BiTe in No. 166, +2.25% isotropic strain within the (0001) plane; PET-MAD-S 1.6 (machine-learned potential) (remark: doubtful: it relaxed to a cell whose proportions differ from the given one's by over 8%); volume per atom: 33.5 Å^3/atom; vs experimental value: unstrained BiTe (P-3m1): volume 33.89 Å³/atom (diffraction)
HgAgO in F-43m; SevenNet-0 (machine-learned potential); lowest zone-centre optic mode frequency (negative when imaginary): -94.45 cm⁻¹
ZrHf4N5 in No. 166; PET-OMat-S (machine-learned potential); elastic stiffness c44: 166.9 GPa; Hill-averaged Poisson ratio: 0.270; longitudinal wave velocity of the polycrystalline aggregate: 5.888 km s⁻¹; S-wave velocity of the polycrystalline material: 3.305 km s⁻¹; Debye temperature (elastic): 481.6 K
Si3GeN4SeO in No. 1, ordering with P1 symmetry, 38% of pairs unlike; MACE-MPA-0 (machine-learned potential); E_form: -1.03 eV per atom